Simulation summary

We ran MN12-SX on tellurium trioxide (TeO3) (R-3c) (-1.2% biaxial strain in the (0001) plane) and found that its calculated band gap is 3.29 eV. Measurements on unstrained TeO3 (R-3c) find a band gap of 3.1 eV (reanalysis of a published diffuse reflectance spectrum).